Lu2Ni3Si5 (space group Ibam) | r2SCAN meta-GGA | formation energy from the elements: -0.77 eV per atom
Cs3LiPb4 (space group Cmcm) | DFT (PBE) | mass per unit volume: 5.76 g cm⁻³ | energy relative to competing phases: -8 meV/atom | E_coh per atom: 2.21 eV per atom
Cs2LuCl5 (space group Fddd) | DFT (PBE) | calculated band gap: 4.95 eV
CrV2SbO8 (space group C2/m) | r2SCAN+U | calculated direct band gap: 0.95 eV
FeCrS3 (space group C2/m) | r2SCAN meta-GGA | net spin moment: 0.00 Bohr magnetons per atom
Ba2HfGeO6 (space group Fm-3m) | an optimally tuned hybrid (PBE-based) | tuned short-range exact-exchange mixing parameter: 24.7 % | WF spread Ω for the orbital used to tune the hybrid: 1.46 Å²
EuCuTeF (space group P4/nmm) | r2SCAN+rVV10 (remark: the magnetic order is undecided) | maximum atomic magnetic moment μ_max: 6.74 Bohr magnetons | saturation magnetization: 1.03 T | E(lowest non-FM order) − E(FM): 0.0 meV per magnetic atom
RbCdAs (space group P4/nmm) | DFT (PBE) | mean atomic volume: 30.6 Å³/atom
SrOsF8 (space group P-42m) | r2SCAN meta-GGA | mean atomic volume: 12.6 Å³/atom
BaFeO3 (space group R3m) | PBE+U | maximum atomic magnetic moment μ_max: 3.66 Bohr magnetons | saturation magnetization: 0.26 T | E(lowest non-FM order) − E(FM): -84 meV per magnetic atom [measured: BaFeO3 (cubic perovskite, Pm-3m): saturation moment per atom 0.7 μB (powder, in a saturating field, magnetisation)]
Mg2VO3 (space group Imm2) | r2SCAN meta-GGA | calculated direct band gap: 1.68 eV
In3(PO4)2 (space group I-43d) | r2SCAN meta-GGA | net spin moment: 0.00 Bohr magnetons per atom
Ag2HgO2 (space group P43212) | r2SCAN+rVV10 | bulk modulus K: 65 GPa
Y4Bi2F (space group I4/mmm) | r2SCAN meta-GGA (remark: the magnetic order is undecided) | net spin moment: 0.09 Bohr magnetons per atom
C14 ZrAl2 | r2SCAN meta-GGA (remark: metallic, and in good metals electrons carry most of the heat) | κel at 300 K from the Wiedemann–Franz relation: 21.00 W/(m·K) | Debye sound velocity: 5.13 km/s | highest acoustic velocity v_max over all propagation directions: 7.56 km/s | min. single-crystal sound speed (all directions): 4.57 km/s | polycrystalline acoustic impedance: 34.1 MRayl | Cahill's glass limit of the phonon thermal conductivity at 300 K: 1.13 W/(m·K)
CoMnFeTaO6 (space group P1) | r2SCAN meta-GGA | maximum atomic magnetic moment μ_max: 4.03 Bohr magnetons | saturation magnetization: 0.21 T | E(lowest non-FM order) − E(FM): -87.5 meV per magnetic atom